crystal & symmetry & method & computed band gap [eV] & observed \\
\hline
Cu₂MgSiTeSe₃ & No. 31 & hybrid DFT (HSE06) & 1.80 & - \\
YFe2Co2B & Cmmm & DFT (r2SCAN) & 0.00 & - \\
Tl₂PbZrSe₄ & No. 15 & HSE06 with spin-orbit coupling & 0.81 & - \\
Sr24Nb15VO64 & R3m & hybrid DFT (HSE06) & 5.61 & - \\
MgHg₃Se₄ & No. 215 & HSE06 with spin-orbit coupling & 0.64 & - \\
KSbSe₂ & No. 2 & G0W0 with spin-orbit coupling & 2.41 & - \\
Sc5SiTe5 & C2/m & DFT-PBEsol & 0.00 & - \\
Li2SrTa2O7 & I4/mmm & hybrid DFT (HSE06) & 3.69 & band gap 3.9 eV (powder, diffuse reflectance) \\